With HSE06 with spin-orbit coupling where it matters, averaged at 300 K, over all directions, we obtain for InAlP2 (Pmn21) a mean hole mass in HSE06 of 0.46 mₑ.
When CaUO4 (R-3m) is measured, the formation enthalpy is -2002 kJ/mol, or -3.458 eV/atom. Calculations on rhombohedral CaUO4 with r2SCAN+rVV10 yield an energy of formation of -3.52 eV per atom.
Calculations on Au1 N2 Ta1 (P-1, No. 2) with r2SCAN yield an energy of formation of -0.61 eV per atom.
Calculations on Al2 Ba1 Hf1 O6 (C2/c, No. 15) with r2SCAN yield a density of 5.78 g/cm³, an energy above competing phases of 37 meV/atom and a cohesive energy of 6.72 eV/atom.
Calculations on Zr3TaN4 (Cmmm) with r2SCAN yield a density of 9.10 g/cm³, a cohesive energy of 7.23 eV/atom and a states at Fermi level of 0.355 per eV per atom.
With HSE06, we obtain for HfTaO3N (P21/c) an energy of formation of -2.83 eV per atom.
Calculations on Y2BeB2O7 (P-421m) with an estimate of Ce³⁺'s light (PBEsol ΔSCF and a learned potential's force constants, scaled to measurement) yield an estimated energy of Ce³⁺'s 5d-4f emission of 3.10 eV.
Calculations on O7 Se4 (P2_1, No. 4) with r2SCAN yield a net moment of 0.00 μB per atom.
With r2SCAN+rVV10, we obtain for the (201) surface of BaMg2AlSb3 (C2/m) a surface energy of 0.50 J/m².
With LDA, we obtain for Au5 Bi2 Sb4(0001) (P-3m1, No. 164) a work function of 4.16 eV.
With r2SCAN, we obtain for Al3 Sc2 W1(12-32) (R-3m, No. 166) a surface energy of 1.94 J/m².
With HSE06, we obtain for BiIrS (P213) a calculated band gap of 1.43 eV.
Calculations on CuBe2 (Fd-3m) with r2SCAN yield a density of 5.12 g/cm³, an energy above competing phases of -31 meV/atom, a cohesive energy of 3.98 eV/atom and a states at Fermi level of 0.14 per eV per atom.
With r2SCAN+rVV10, we obtain for Ga1 Te4 Tl3 (I-42m, No. 121) a density of 7.71 g/cm³, an energy above competing phases of 13 meV/atom and a cohesive energy of 2.84 eV/atom.
With r2SCAN, we obtain for MoNi14Si (Pmmm) a net moment of 0.41 μB per atom.
With r2SCAN, we obtain for As3 B4 O16 Sb1 (I-4, No. 82) an energy of formation of -1.80 eV per atom.
With r2SCAN+rVV10, we obtain for Hf2 In1 Li1 S6(112) (I4_1/amd, No. 141) a surface energy of 0.67 J/m².
Calculations on Ga18 Ta1 Ti6 Zn3 (R-3, No. 148) with r2SCAN yield a shear modulus of 50 GPa and a Young's modulus of 130 GPa.
With r2SCAN, we obtain for orthorhombic Gd2Si2O7 (Pnma, No. 62) an energy of formation of -3.45 eV per atom.
Calculations on orthorhombic GdCrO3 with BEEF-vdW (remark: the magnetic order is undecided) yield a largest atomic moment of 6.81 μB, a magnetisation of 0.00 T and a lead of parallel spins over the best other order of -37 meV per magnetic atom.
With r2SCAN, we obtain for the (001) surface of Hf7AsO16 (P1) a surface energy of 1.24 J/m².
With r2SCAN+U, we obtain for As4 Ba2 Fe2 O11 (I4/mcm, No. 140) a bulk modulus of 65 GPa.
With r2SCAN, we obtain for CuGe2N3 (Cmc21) an energy of formation of -0.02 eV per atom.
With LDA, we obtain for La1 Pt3 Se4 (Pm-3n, No. 223) a calculated band gap of 0.00 eV.